According to r2SCAN, MgTlSb (#129) has a theoretical bandgap of 0.4 eV.
At the HSE06 level, Ba3In4O9 (#148) (in the unit cell of Ba3Sc4O9) shows a theoretical bandgap of 3.5 eV.
According to r²SCAN50, silver aluminum sulfide (#166) (under uniaxial strain of -3.6% in the [1-100] direction) has a theoretical bandgap of 4.9 eV. Measurements on unstrained AgAlS2 (chalcopyrite, I-42d) find a band gap of 3.13 eV.
According to PBEsol, AuCu2In (#47) (in the unit cell of AuAg2In) has a theoretical bandgap of 0.0 eV.
At the GW (G0W0@HSE06) level, AlGa4PAs4 (#160) (at p = 2 GPa) shows a theoretical bandgap of 2.2 eV.
At the HSE06 level, Ti2Nb5 (#166) shows a theoretical bandgap of 0.0 eV.
According to HSE06, GeSi3C3Sn (Pmm2) has a theoretical bandgap of 0.0 eV.
According to HSE06, scandium(III) sulfide (#62) has a theoretical bandgap of 0.9 eV. When Sc2S3 (Fddd) is measured, the optical gap is 2.53 eV (at an unstated temperature, by diffuse reflectance, on a powder).